Computed values

Q: What does DFT-r2SCAN give for YTc2 (Pnnm, No. 58)?
A: The E_form is -0.1 eV/atom.

Q: What does r2SCAN+U give for CuVO2 (C2/m, No. 12)?
A: The D_calc is 5.38 g/cm^3 and the signed distance to the hull of all other phases (positive above) is 49 meV per atom.

Task: estimate the DFT-r2SCAN result for Ba6Mg23Si (Fm-3m, No. 225).
Answer: r2SCAN full-QHA average linear CTE at 300 K 22.1 ppm/°C, degree of cancellation of the positive thermal expansivity contribution by negative-γ phonon modes at T = 300 K (r2SCAN meta-GGA) 1 % and r2SCAN thermal pressure coefficient in the high-temperature limit 1.64 MPa/K

When CdP2 (Pna21) is measured, the volume is 23.07 Å³/atom (diffraction).
Q: What does DFT-r2SCAN give for CdP2 (I4122, No. 98)?
A: The volume is 22 Å³ per atom.